Computed values

r²SCAN predicts that tetragonal Sr4CaGe3 (space group I4/mcm) has a volume of 31.9 A^3/atom.
r2SCAN+U gives triclinic Li4Ni3Ti3Sb2O16 (space group P1) a volume of 10.4 A^3/atom.
Experimentally, BaAg2Sn2 (I4/mmm) has a volume of 26.26 Å³/atom (diffraction). r2SCAN+rVV10 gives tetragonal BaAg2Sn2 (space group I4/mmm) a volume of 26.5 A^3/atom.
Experiment gives KTl2MoF6 (Fm-3m) a volume of 18.09 Å³/atom (diffraction). r2SCAN+U predicts that cubic KTl2MoF6 (space group Fm-3m) has a volume of 18.6 A^3/atom.
HSE gives tetragonal Zn2GeS4 (space group I-4) a volume of 21.0 A^3/atom.
HSE gives tetragonal Cu2HgSiS4 (space group I-42m) a volume of 19.5 A^3/atom.
r²SCAN predicts that hexagonal Ba2Zn6Ge3 (space group P-62m) has a volume of 21.5 A^3/atom.
r²SCAN gives hexagonal Ni2HfSb (space group P63/mmc) a volume of 15.6 A^3/atom.
r²SCAN gives monoclinic BiIn2O5 (space group C2/c) a volume of 14.1 A^3/atom.
r²SCAN gives trigonal MgZn2N2 (space group P-3m1) a volume of 10.9 A^3/atom.
r²SCAN predicts that CaBeP (space group P63/mmc) has a volume of 17.0 A^3/atom.
Experimentally, ThOTe (P4/nmm) has a volume of 21.27 Å³/atom (100 K, diffraction). HSE predicts that ThOTe (space group P4/nmm) has a volume of 24.4 A^3/atom.
r2SCAN+rVV10 predicts that tetragonal Be4Se3S (space group P-4m2) has a volume of 16.4 A^3/atom.
r²SCAN predicts that tetragonal Zn2TeS (space group I-42d) has a volume of 23.7 A^3/atom.
r²SCAN gives tetragonal YAgTe2 (space group P-421m) a volume of 29.9 A^3/atom.
r2SCAN+rVV10 predicts that orthorhombic Sr2RhO3 (space group Immm) has a volume of 14.8 A^3/atom.
In experiments on CuGeO3 (Pmma), the volume is 11.95 Å³/atom (diffraction). r2SCAN+U predicts that monoclinic CuGeO3 (space group P21/c) has a volume of 10.2 A^3/atom.
r²SCAN predicts that orthorhombic Cu2GeTe2S (space group Imm2) has a volume of 23.8 A^3/atom.
r2SCAN+rVV10 predicts that orthorhombic Sc3Cu4Si4 (space group Immm) has a volume of 14.8 A^3/atom.
r²SCAN gives Sr2HfS4 (space group Pbam) a volume of 24.9 A^3/atom.
HSE gives orthorhombic CuSiON (space group Pmc21) a volume of 12.5 A^3/atom.
r2SCANh gives monoclinic Sc2GeTe4 (space group C2/m) a volume of 30.0 A^3/atom.
HSE predicts that trigonal InAlN2 (space group P3m1) has a volume of 12.8 A^3/atom.
r2SCAN+U gives triclinic AgNi2TeO6 (space group P1) a volume of 11.3 A^3/atom.